crystal & symmetry & case & theory & remark & result & lab value \\
\hline
TaMo5 & Cmmm & +2% biaxial strain in the (001) plane & HSE & - & density of states within about 0.2 eV of the Fermi level 0.390 states/eV per atom; mean in-plane stress, positive in tension 8.156 GPa & - \\
Cr4 Ru1 & I4/m & biaxially strained by +2% in the (001) plane, cell otherwise fixed & HSE & - & computed band gap 0.00 eV & - \\
zirconium carbosulfide MAX phase & - & biaxially strained by +3% in the (10$\bar{1}$0) plane, cell otherwise fixed & r²SCAN & - & phonon-limited resistivity at 300 K 21.3 μΩ cm & unstrained Zr2CS (211 MAX phase, hexagonal, P63/mmc): resistivity 176 μΩ cm (ceramic, 99.2% dense, 293.15 K, four-probe) \\
Ca2 La4 Pd3 Pt3 & I4/mmm & - & TM & - & density of states within about 0.4 eV of the Fermi level 0.593 states/eV per atom & - \\
Pb5 S3 Se2 & R$\bar{3}$m & -3% strain applied along the [0001] axis & GGA-PBEsol & - & lowest optical phonon at the zone centre (negative if imaginary) 33.29 cm⁻¹ & - \\
As2 Ba1 Mg2 & Fddd & - & LDA & - & computed band gap 0.78 eV & - \\
Ca2RhN2 & I4/mmm & - & SevenNet-l3i5 (machine-learned potential) & - & volume 16.1 Å³/atom & - \\
SiO2 & P-3m1 & - & r2SCAN+D3(BJ) & - & volume 9.3 Å³/atom & SiO2 (P3121): volume 12.56 Å³/atom (diffraction) \\
CuInSe2 & P-4m2 & - & r²SCAN & - & density 5.677 g/cm³; mean distance to the nearest neighbour 2.474 Å; lattice constant a 4.126 Å; lattice constant c 5.778 Å; shortest distance from Cu to another atom 2.425 Å & CuInSe2 (chalcopyrite, I-42d): density 5.77 g/cm³ \\
Mg2ZrO4 & Pbam & - & SOGGA & - & mean electronic relative permittivity 3.852; long-wavelength refractive index (mean over directions) 1.962 & - \\
spinel hafnium(IV) nitride & - & - & r²SCAN & without LO-TO splitting & highest zone-center phonon frequency 818 cm-1 & - \\
Au2 Cu1 Ta4 & Cmmm & - & r²SCAN & without LO-TO splitting & highest zone-center phonon frequency 280 cm-1 & - \\
Ge2 Mg1 Sr1 Zn2 & P$\bar{3}$m1 & - & GGA-PBEsol & - & elastic constant C33 59.18 GPa; elastic constant C44 31.52 GPa; Poisson's ratio (Hill average) 0.280; longitudinal speed of sound in a polycrystal 4.206 km/s; transverse speed of sound in a polycrystal 2.325 km/s; elastic Debye temperature 283.3 K & - \\
Bi1 In1 O2 Y6 & Fm$\bar{3}$m & +0.5% strain applied along the [110] axis & GGA-PBEsol & without LO-TO splitting & highest zone-center phonon frequency 383 cm-1 & - \\
Br2 I2 In2 Pb1 & C2/m & under biaxial strain of +2.4% in the (100) plane & HSE & - & computed smallest direct gap 2.194 eV & - \\
DyRh2PtB & P4/mmm & - & PET-OMat-S (machine-learned potential) & - & shear modulus (Hill average) 69.78 GPa; Young's modulus (Hill average) 185.8 GPa; elastic constant C11 295.7 GPa; elastic constant C12 132.8 GPa; elastic constant C13 115.7 GPa; elastic constant C33 330.4 GPa & - \\
Cd2 Hg1 Mg1 S4 & Amm2 & - & r²SCAN & - & formation energy -0.88 eV/atom & - \\
anti-ReO3-type sodium nitride & - & - & r²SCAN & - & density of states within about 0.2 eV of the Fermi level 0.664 states/eV per atom; mean Fermi velocity 1.224 10⁵ m/s & - \\
Mn6FeCoNi4 & I4/mmm & - & GGA-PBEsol & - & energy of mixing from Mn3FeNi2 and Mn3CoNi2 in the P4/mmm structure 2.576 meV/atom; Poisson's ratio (Hill average) 0.312; longitudinal speed of sound in a polycrystal 6.004 km/s; transverse speed of sound in a polycrystal 3.140 km/s; elastic Debye temperature 463.3 K & - \\
Ca1 Mg1 Se2 & Cmcm & - & r²SCAN & without LO-TO splitting & highest zone-center phonon frequency 318 cm-1 & - \\
Cu1 Ir2 W1 & I4/mmm & - & BLYP & - & density of states within about 0.2 eV of the Fermi level 0.467 states/eV per atom; mean Fermi velocity 5.563 10⁵ m/s & - \\
Cd4 Hg1 Se1 Te4 & R3m & - & LDA & - & volume 32.4 Å³/atom & - \\
Al5 Ta3 & Cmmm & - & GGA-PBEsol & - & formation energy -0.22 eV/atom & - \\
Al1 P1 S3 Se1 & P1 & under biaxial strain of -0.8% in the (001) plane & GGA-PBEsol & without LO-TO splitting & highest zone-center phonon frequency 533 cm-1 & - \\
LaTlO3 & P63/mmc & - & r²SCAN & - & mean electron effective mass 0.38 m_e & - \\
In2 Ni3 Se2 & R$\bar{3}$m & 8 GPa & GGA-PBEsol & - & lowest optical phonon at the zone centre (negative if imaginary) 91.23 cm⁻¹ & - \\
BaLaCuO4 & I4mm & - & GGA-PBEsol & without LO-TO splitting & highest zone-center phonon frequency 566 cm-1 & - \\
YPdZnSi2 & I-4m2 & - & MACE-MPA-0 (machine-learned potential) & without LO-TO splitting & highest zone-center phonon frequency 449 cm-1 & - \\
Ag2 Au1 F6 Na3 & C2/m & under biaxial strain of +0.8% in the (001) plane & r²SCAN & - & longest distance from Ag to its first shell of neighbours 2.072 Å; strain normal to the (001) plane -0.375 % & - \\
CsTlCu2Br3Cl & P1 & +2.4% biaxial strain in the (001) plane & DD-RSH-CAM+SOC & - & computed smallest direct gap 5.219 eV & - \\
CuAlI4 & I-4 & - & N12 & without LO-TO splitting & highest zone-center phonon frequency 328 cm-1 & - \\
Cr1 Ti2 V3 & R$\bar{3}$m & - & GGA-PBEsol & - & elastic constant C33 247.8 GPa; elastic constant C44 30.01 GPa; Poisson's ratio (Hill average) 0.400; longitudinal speed of sound in a polycrystal 6.123 km/s; transverse speed of sound in a polycrystal 2.503 km/s; elastic Debye temperature 349.6 K & - \\